Crystal; Space group; Case; Functional; Remark; Highest phonon wavenumber at q = 0 (without LO–TO splitting) [cm⁻¹]; experiment
MoW3O12; No. 99; -; PET-OMat-S (machine-learned potential); without LO-TO splitting; 1013; -
calcite-type NaNO3; -; -3% biaxial strain in the (0001) plane; DFT (PBE); without LO-TO splitting; 1373; NaNO3 (R-3c): highest zone-centre phonon 1384 cm⁻¹ (powder, film, micro-Raman)